formula  symmetry  theory  cell volume per atom [Å³ per atom]  expt.
BiMg2O2(PO4)  Cmcm, #63  r2SCAN meta-GGA  12  BiMg2O2(PO4) (Pnma): volume = 12.25 Å³/atom (diffraction)